| compound | symmetry | system | method | remark | result | measured |
|---|---|---|---|---|---|---|
| 1T-PtSe₂ | - | (0001) biaxial strain, ε_∥ = -2.25%, ε_⊥ = 0 | PBE+D3(BJ) | without LO-TO splitting | highest Γ-point phonon frequency 224 cm^-1 | - |
| sudburyite (PdSb) | P63/mmc | - | SCAN | - | mean density of states in a window of roughly ±0.2 eV centred on E_F 0.432 states/eV per atom; mean magnitude of the group velocity on the Fermi surface 8.023 10⁵ m/s | - |
| MoWO₆ | #35 | - | WC | - | calculated direct band gap 1.104 eV | - |
| SnGe | #156 | (0001) in-plane biaxial strain of +1% | HSE03 | - | calculated bandgap 0.00 eV | - |
| NbHfO₄ | #166 | (0001) in-plane biaxial strain of -1% | GGA-PBE | - | mean density of states in a window of roughly ±0.2 eV centred on E_F 0.904 states/eV per atom | - |
| Cu2CdSnTe2S2 | Fmm2 | +2% biaxial strain in the (001) plane | HSE06+D3(BJ)-ATM | - | calculated bandgap 0.53 eV | - |
| AlGaIn₂N₄ | #156 | P3m1 site ordering, fraction of unlike pairs = 20% | GFN1-xTB (tight binding) | - | ΔE relative to the P3m1 ordered structure (40% unlike pairs) 26.90 meV/atom | - |
| Sn | #194 | - | GGA-PBEsol | - | B_0 42 GPa | Sn (I41/amd): bulk modulus 58 GPa (polycrystal, 293 K) |
| MgZn2S2Se | P3m1 | -1.5% biaxial strain in the (0001) plane | vdW-DF-C09 | - | cell volume per atom 21.6 Å3/atom | - |
| ScCuO₂ | #123 | - | MACE-MPA-0 (machine-learned potential) | - | cell volume per atom 10.6 Å3/atom | ScCuO2 (P63/mmc): volume 12.78 Å³/atom (200 K, diffraction) |
| NbLi₂AsO₆ | #146 | -1.5% uniaxial strain parallel to [0001] | GGA-PBEsol | - | strain energy 1.077 meV/atom; uniaxial stress (tension positive) -1.862 GPa | - |
| AlMoTiC | #164 | under 6 GPa pressure | r²SCAN | - | mean density of states in a window of roughly ±0.2 eV centred on E_F 0.288 states/eV per atom | - |
| Ag₃V | #221 | +0.5% uniaxial strain parallel to [111] | GGA-PBE | - | mean density of states in a window of roughly ±0.2 eV centred on E_F 0.689 states/eV per atom; mean magnitude of the group velocity on the Fermi surface 3.345 10⁵ m/s; spin polarization near E_F 38.39 %; highest spin magnetic moment among all atomic sites 2.766 μB; strain energy 0.148 meV/atom; uniaxial stress (tension positive) 0.567 GPa | - |
| In₃AlN₄ | #25 | - | PBE+D3(BJ) | - | cell volume per atom 15.2 Å3/atom | - |
| CrHfN | #65 | - | GGA-PBE | - | enthalpy of formation -0.81 eV/atom | - |
| CuAuCl₂ | #156 | - | GGA-PBE | - | a-axis lattice constant 3.762 Å; cell length c 7.341 Å; ρ_calc 6.117 g/cc; average nearest-neighbor distance 2.318 Å | - |
| cubic AlAs | - | - | RPBE | - | hole effective mass (harmonic mean over directions) 0.220 m_e | - |
| W₆Ta | #139 | (001) in-plane biaxial strain of -0.75% | WC | doubtful | mean density of states in a window of roughly ±0.2 eV centred on E_F 0.350 states/eV per atom | - |
| tetragonal TiBaO₃ | - | (001) in-plane biaxial strain of +0.75% | GGA-PBEsol | - | strain energy 1.231 meV/atom; avg. in-plane stress (+ = tension) 2.234 GPa | - |
| VCoLa₂S₆ | #123 | - | GGA-PBEsol | - | mean density of states in a window of roughly ±0.2 eV centred on E_F 0.659 states/eV per atom; spin polarization near E_F 78.18 %; highest spin magnetic moment among all atomic sites 1.125 μB | - |
| InGaS2 | P-3m1 | -0.75% biaxial strain in the (0001) plane | PBE+D3 | - | cell volume per atom 24.2 Å3/atom | - |
| Mo₃WSSe₇ | #156 | - | GFN1-xTB (tight binding) | - | cell volume per atom 19.4 Å3/atom | - |
| ScTeCl | - | sheet, +3.6% uniaxial strain in its plane, at right angles to a shortest lattice vector, other dimensions held | LDA | - | E_vac − E_VBM 7.07 eV | - |
| MgAu2P | Cmcm | - | MACE-MPA-0 (machine-learned potential) | doubtful: it relaxed to a cell whose proportions differ from the given one's by over 8% | enthalpy of formation -0.23 eV/atom | - |